Simulation summary

Q: What does DFT (r2SCAN) give for FeNiSi2 (No. 225) (treated as non-magnetic)?
A: The volume is 10.6 Å³ per atom.

Q: What does r²SCAN+rVV10 give for β-Sn (No. 141) (treated as non-magnetic)?
A: The volume is 27.1 Å³ per atom.
Experiment gives Sn (I41/amd) a volume of 27.06 Å³/atom (298 K, diffraction).

Task: estimate the DFT (r2SCAN) result for Hf5Ti5Ni4Os6 (No. 25).
Answer: volume 15.5 Å³ per atom

Q: What does r²SCAN+D4 give for (PCl3)(PIBr2Cl2) (No. 8)?
A: The volume is 34.9 Å³ per atom.

Q: What does r²SCAN+rVV10 give for CsNaAg2Te2 (No. 164)?
A: The volume is 30.3 Å³ per atom.

Q: What does DFT (r2SCAN) give for Sc3Pt4Ge4 (No. 71)?
A: The volume is 17.1 Å³ per atom.

Q: What does DFT (PBE) give for B2O3 (No. 199)?
A: The volume is 16.5 Å³ per atom.
Measurements on B2O3 (P3121) find a volume of 9.05 Å³/atom (diffraction).

Q: What does DFT (r2SCAN) give for Ti6Mn7H2 (No. 5)?
A: The volume is 13.1 Å³ per atom.

Task: estimate the hybrid DFT (HSE06) result for Mg2NbN3 (No. 15).
Answer: volume 12.2 Å³ per atom

Task: estimate the DFT (r2SCAN) result for NaLiSO4 (No. 82).
Answer: volume 11.8 Å³ per atom
Experiment gives NaLiSO4 (P31c) a volume of 11.83 Å³/atom (296 K, diffraction).

Task: estimate the hybrid DFT (HSE06) result for LiYTe2 (C2/m).
Answer: volume 31.0 Å³ per atom

Task: estimate the r²SCAN+U result for MnV3O4 (I4/mmm).
Answer: volume 10.2 Å³ per atom

Q: What does r²SCAN+rVV10 give for BaHfCl6 (No. 163)?
A: The volume is 30.7 Å³ per atom.

Q: What does DFT (r2SCAN) give for PaAu2Ge2 (No. 12)?
A: The volume is 20.2 Å³ per atom.

Q: What does DFT (PBE) give for BiVO4 (No. 13)?
A: The volume is 13.8 Å³ per atom.
In experiments on BiVO4 (Pbcn), the volume is 13.51 Å³/atom (diffraction).

Q: What does r²SCAN+U give for Na2LiMoF6 (No. 14)?
A: The volume is 11.8 Å³ per atom.